Computed values

compound  symmetry  system  theory  remark  mean electron mass [m_e]  lab value
orthorhombic AlIn2N3  Cmc2_1  -  GGA-PBE  -  0.12  -
Ba2CaMoO6  Fm-3m  +3% biaxial strain in the (001) plane  SCAN  -  0.97  -
orthorhombic ordered AlP0.8As0.2  Imm2  uniaxial [100] strain of -3%, laterally clamped  GGA-PBEsol  doubtful  0.32  -
tetragonal Ti2ZrBa3O9  P4/mmm  -  r²SCAN  -  0.70  -
tetragonal ScLaBaO4  I4mm  -  GGA-PBE  -  0.66  -
rock salt RbBr  Fm-3m  -  LDA  -  0.33  -
monoclinic ordered Sn1.5Ge0.5SiN4  Pm  -  RPBE  -  0.26  -
tetragonal ordered PbZr0.5Ti0.5O3  P4/mmm  -  GGA-PBEsol  doubtful  0.75  -
rhombohedral Tl3SbTe3  R3m  +3% [1-100]/[0001] shear strain  PW91  -  0.19  -
HfWO5  Pmc21  on the lattice of TiWO5  GGA-PBEsol  -  0.99  -
hexagonal ordered In0.5Ga0.5S  P-6m2  (0001) in-plane biaxial strain of +2%, no out-of-plane cell relaxation  PBE+rVV10L  -  0.15  -
monoclinic ordered Zn0.5Cd0.5Ga2Se4  C2  -  r²SCAN  -  0.17  -
monoclinic Al3GaIn2N6  Cm  -  GGA-PBEsol  -  0.20  -
monoclinic GaLiSiO4  C2/m  8 GPa  GGA-PBEsol  -  0.42  -
orthorhombic BiLiSeTe  Pmn2_1  +1% strain applied along the [001] axis  GLLB-SC  -  0.31  -
trigonal ordered In0.5Al0.5P  P3m1  +3% strain applied along the [1-100] axis  GGA-PBEsol  -  0.39  -
trigonal MoSnCaO6  P312  -  GGA-PBEsol  -  0.76  -
YScSi2O7  C2  -1.5% biaxial strain in the (001) plane  LDA  -  1.88  -
SnGeSe2  Pmc21  -  LDA  -  0.25  -
triclinic ordered Mg0.75Zn0.25Ge0.5Si0.5N2  P1  -  GGA-PBEsol  -  0.29  -
rhombohedral ZnGaInO4  R3m  -4.5% strain applied along the [0001] axis  GGA-PBEsol  -  0.19  unstrained ZnGaInO4 (amorphous): electron mass 0.34 m_e
hexagonal CdCsBr3  P6_3/mmc  -  PBE+D3(BJ)  -  0.33  -
rhombohedral GaInZn3O6  R3m  uniaxial [0001] strain of +3%, laterally clamped  GGA-PBE  doubtful: the differences between the cells may be largely numerical noise or rounding  0.16  unstrained GaInZn3O6 (R-3m): electron mass 0.2 m_e (Seebeck coefficient against carrier density)
TiSiC2  P63mc  -1.5% uniaxial strain along [1-100]  GGA-PBE  -  0.40  -